formula	space group	case	functional	remark	result	experimental value
HfSnPtTe6	P3m1	at 4.5 GPa	r2SCAN+D3(BJ)	-	lattice parameter a 3.975 angstrom; lattice constant c 17.52 angstrom; mass per unit volume 8.713 g/cc; avg. NN distance rNN 2.804 angstrom; minimum distance from Pt to its nearest neighbors 2.660 angstrom; longest Pt–neighbour distance in the first coordination sphere 2.668 angstrom	-
Y2FeAl4Ge2	I4/mmm, No. 139	-	PBEsol	-	lattice parameter a 4.087 angstrom; lattice constant c 19.52 angstrom; mass per unit volume 4.958 g/cc; avg. NN distance rNN 2.612 angstrom	a = 4.138 Å (polycrystal, powder XRD)
LuCoGa5	P4/mmm, No. 123	-0.8% axial strain in the [110] direction	r2SCAN	-	lattice parameter a 4.136 angstrom; lattice constant c 6.684 angstrom; mass per unit volume 8.463 g/cc; avg. NN distance rNN 2.567 angstrom; minimum distance from Ga to its nearest neighbors 2.430 angstrom; longest Ga–neighbour distance in the first coordination sphere 2.940 angstrom	unstrained LuCoGa5 (HoCoGa5-type tetragonal, P4/mmm): a = 4.184, c = 6.718 Å (single crystal)
HfTaC2	R-3m, No. 166	biaxial ε∥ = -2%, (10-10) plane	r2SCAN	-	lattice parameter a 3.220 angstrom; lattice constant c 15.46 angstrom; mass per unit volume 13.99 g/cc; avg. NN distance rNN 2.227 angstrom; minimum distance from Hf to its nearest neighbors 2.266 angstrom; longest Hf–neighbour distance in the first coordination sphere 2.293 angstrom	unstrained Ta0.5Hf0.5C (alloy, rock salt, Fm-3m): density 13.6 g/cm³ (X-ray diffraction)
ZrNbMn4	F-43m, No. 216	parallel (FM) spin order	PBEsol	-	lattice parameter a 6.835 angstrom; mass per unit volume 8.400 g/cc; avg. NN distance rNN 2.553 angstrom	-
C6H2F4O2	P21/c, No. 14	pressurized to 3 GPa	HSE06+D3	-	lattice parameter a 6.268 angstrom; unit-cell parameter b 4.451 angstrom; lattice constant c 9.741 angstrom; mass per unit volume 2.317 g/cc; avg. NN distance rNN 1.239 angstrom; minimum distance from C to its nearest neighbors 1.337 angstrom	-
NaNbWO6	P-421m, No. 113	biaxial ε∥ = +0.5%, (001) plane	HSE06	-	lattice parameter a 4.762 angstrom; lattice constant c 9.928 angstrom; mass per unit volume 5.839 g/cc; avg. NN distance rNN 1.907 angstrom; minimum distance from Nb to its nearest neighbors 1.887 angstrom; longest Nb–neighbour distance in the first coordination sphere 2.058 angstrom	-
La4As2SbBi	P2/m, No. 10	+2.4% axial strain in the [100] direction	r2SCAN	-	lattice parameter a 8.003 angstrom; unit-cell parameter b 4.491 angstrom; lattice constant c 7.816 angstrom; mass per unit volume 6.498 g/cc; avg. NN distance rNN 3.166 angstrom; minimum distance from As to its nearest neighbors 3.121 angstrom	-
Cr3Sn	Pm-3n, No. 223	-	PBEsol	-	lattice parameter a 4.734 angstrom; mass per unit volume 8.601 g/cc; avg. NN distance rNN 2.437 angstrom	-
La3Pd4Cu4	Immm, No. 71	-	r2SCAN	-	lattice parameter a 4.247 angstrom; unit-cell parameter b 7.044 angstrom; lattice constant c 14.33 angstrom; mass per unit volume 8.495 g/cc; avg. NN distance rNN 2.696 angstrom; minimum distance from La to its nearest neighbors 3.009 angstrom	-
NaLa2TlTe4	P2/m, No. 10	-	HSE06	-	lattice parameter a 8.050 angstrom; unit-cell parameter b 4.647 angstrom; lattice constant c 8.313 angstrom; mass per unit volume 5.732 g/cc; avg. NN distance rNN 3.274 angstrom; angle β between the conventional lattice vectors a and c 108.9 deg	-
WNb2S4Se2	P3m1, No. 156	biaxial ε∥ = +3%, (0001) plane	r2SCAN+D3(BJ)	-	lattice parameter a 3.421 angstrom; lattice constant c 18.96 angstrom; mass per unit volume 5.668 g/cc; avg. NN distance rNN 2.513 angstrom; minimum distance from W to its nearest neighbors 2.555 angstrom; longest W–neighbour distance in the first coordination sphere 2.555 angstrom	-
D019 Fe3Ga	P63/mmc	-1% uniaxial strain along [0001]	PBEsol	-	lattice parameter a 5.105 angstrom; lattice constant c 4.072 angstrom; mass per unit volume 8.575 g/cc; avg. NN distance rNN 2.471 angstrom; minimum distance from Fe to its nearest neighbors 2.445 angstrom; longest Fe–neighbour distance in the first coordination sphere 2.659 angstrom	-
MgCd3Zn2S6	Cm, No. 8	-	HSE06	-	lattice parameter a 21.01 angstrom; unit-cell parameter b 4.021 angstrom; lattice constant c 6.571 angstrom; mass per unit volume 4.096 g/cc; avg. NN distance rNN 2.417 angstrom; angle β between the conventional lattice vectors a and c 90.00 deg	-
RuMo4Ni	P3m1, No. 156	pressurized to 7.5 GPa	r2SCAN	-	lattice parameter a 2.700 angstrom; lattice constant c 13.58 angstrom; mass per unit volume 10.53 g/cc; avg. NN distance rNN 2.659 angstrom; minimum distance from Mo to its nearest neighbors 2.610 angstrom; longest Mo–neighbour distance in the first coordination sphere 2.909 angstrom	-
ordered PtSi0.25Ge0.75	Pm, No. 6	biaxial ε∥ = -1%, (100) plane	r2SCAN	-	lattice parameter a 5.816 angstrom; unit-cell parameter b 3.635 angstrom; lattice constant c 6.040 angstrom; mass per unit volume 13.35 g/cc; avg. NN distance rNN 2.465 angstrom; minimum distance from Pt to its nearest neighbors 2.401 angstrom	-
TeSe	P1	-	HSE06+D3	-	lattice parameter a 4.434 angstrom; unit-cell parameter b 4.518 angstrom; lattice constant c 10.70 angstrom; mass per unit volume 5.444 g/cc; avg. NN distance rNN 2.508 angstrom; minimum distance from Se to its nearest neighbors 2.377 angstrom	-
Fe3CoPd2Ni6	P4mm, No. 99	biaxial ε∥ = +1%, (110) plane	r2SCAN	-	lattice parameter a 3.635 angstrom; lattice constant c 10.77 angstrom; mass per unit volume 9.233 g/cc; avg. NN distance rNN 2.502 angstrom; minimum distance from Pd to its nearest neighbors 2.549 angstrom; longest Pd–neighbour distance in the first coordination sphere 2.691 angstrom	-
bromoform (CHBr3)	P63, No. 173	pressurized to 3 GPa	HSE06+D3	-	lattice parameter a 6.033 angstrom; lattice constant c 6.518 angstrom; mass per unit volume 4.085 g/cc; avg. NN distance rNN 1.579 angstrom; minimum distance from H to its nearest neighbors 1.083 angstrom; longest H–neighbour distance in the first coordination sphere 1.083 angstrom	-
ordered Mg0.25Hg0.75Te	P-43m, No. 215	-	PBEsol	-	lattice parameter a 6.492 angstrom; mass per unit volume 6.896 g/cc; avg. NN distance rNN 2.801 angstrom	-
Zr3AlO	Cmcm, No. 63	biaxial ε∥ = +1%, (001) plane	r2SCAN	-	lattice parameter a 3.424 angstrom; unit-cell parameter b 11.54 angstrom; lattice constant c 8.834 angstrom; mass per unit volume 6.024 g/cc; avg. NN distance rNN 2.411 angstrom; minimum distance from Al to its nearest neighbors 2.836 angstrom	-
CH7N7O4	Pc, No. 7	pressurized to 2 GPa	r2SCAN+D3(BJ)	-	lattice parameter a 3.250 angstrom; unit-cell parameter b 7.123 angstrom; lattice constant c 13.56 angstrom; mass per unit volume 1.929 g/cc; avg. NN distance rNN 1.115 angstrom; minimum distance from H to its nearest neighbors 1.007 angstrom	CH7N7O4 (Pc): a = 3.599 Å (single crystal, 293 K, single-crystal X-ray diffraction, on the paper's own axes)
scheelite-type potassium tetraoxotechnetate(VII)	-	biaxial ε∥ = +1.6%, (001) plane	PBEsol	-	lattice parameter a 5.745 angstrom; lattice constant c 12.41 angstrom; mass per unit volume 3.259 g/cc; avg. NN distance rNN 1.890 angstrom; minimum distance from O to its nearest neighbors 1.713 angstrom; longest O–neighbour distance in the first coordination sphere 1.713 angstrom	unstrained KTcO4 (I41/a): a = 5.63, c = 12.867 Å
NbVN2	Imm2, No. 44	-	r2SCAN	-	lattice parameter a 2.865 angstrom; unit-cell parameter b 5.526 angstrom; lattice constant c 4.936 angstrom; mass per unit volume 7.303 g/cc; avg. NN distance rNN 2.131 angstrom	-
CsKInBi	R3m, No. 160	-	HSE06	-	lattice parameter a 5.382 angstrom; lattice constant c 21.76 angstrom; mass per unit volume 4.526 g/cc; avg. NN distance rNN 3.443 angstrom; minimum distance from Cs to its nearest neighbors 3.733 angstrom; longest Cs–neighbour distance in the first coordination sphere 3.941 angstrom	-
B3N2As	R32, No. 155	biaxial ε∥ = -2.25%, (0001) plane	r2SCAN+rVV10	-	lattice parameter a 4.316 angstrom; lattice constant c 28.60 angstrom; mass per unit volume 2.924 g/cc; avg. NN distance rNN 1.530 angstrom; minimum distance from N to its nearest neighbors 1.423 angstrom; longest N–neighbour distance in the first coordination sphere 1.439 angstrom	-
PtSn4	Ccce, No. 68	-	r2SCAN	-	lattice parameter a 6.460 angstrom; unit-cell parameter b 11.46 angstrom; lattice constant c 6.459 angstrom; mass per unit volume 9.305 g/cc; avg. NN distance rNN 2.801 angstrom; minimum distance from Pt to its nearest neighbors 2.801 angstrom	a = 6.418, b = 11.366, c = 6.384 Å (orthorhombic PtSn4, Ccce setting, diffraction refinement, on the paper's own axes)
K6Fe2O5	Cm, No. 8	+0.8% axial strain in the [001] direction	HSE06	doubtful: the cell may not be fully relaxed	lattice parameter a 6.872 angstrom; unit-cell parameter b 11.46 angstrom; avg. NN distance rNN 2.234 angstrom; minimum distance from O to its nearest neighbors 1.849 angstrom; longest O–neighbour distance in the first coordination sphere 1.888 angstrom; mean strain normal to the load axis -0.292 %	-
C24H16F4I2N2	P-1, No. 2	-	rVV10	-	lattice parameter a 6.199 angstrom; unit-cell parameter b 9.128 angstrom; lattice constant c 10.80 angstrom; mass per unit volume 2.042 g/cc; avg. NN distance rNN 1.244 angstrom; minimum distance from C to its nearest neighbors 1.087 angstrom	a = 6.899, b = 9.007, c = 10.535 Å (single crystal, 173 K, single-crystal X-ray diffraction, on the paper's own axes)
TaPtTe4	P2/m, No. 10	-	rev-vdW-DF2	-	lattice parameter a 6.022 angstrom; unit-cell parameter b 3.880 angstrom; lattice constant c 6.979 angstrom; mass per unit volume 9.028 g/cc; avg. NN distance rNN 2.749 angstrom; angle β between the conventional lattice vectors a and c 90.87 deg	-
CrInTe4	P2/m, No. 10	-4.5% axial strain in the [010] direction	PBEsol	-	lattice parameter a 5.879 angstrom; unit-cell parameter b 3.690 angstrom; lattice constant c 7.478 angstrom; mass per unit volume 7.008 g/cc; avg. NN distance rNN 2.688 angstrom; minimum distance from Te to its nearest neighbors 2.619 angstrom	-
GdCoGe3	I4mm	-	PBEsol	-	lattice parameter a 4.218 angstrom; lattice constant c 9.700 angstrom; mass per unit volume 8.351 g/cc; avg. NN distance rNN 2.421 angstrom; min. NN distance for Co 2.231 angstrom	-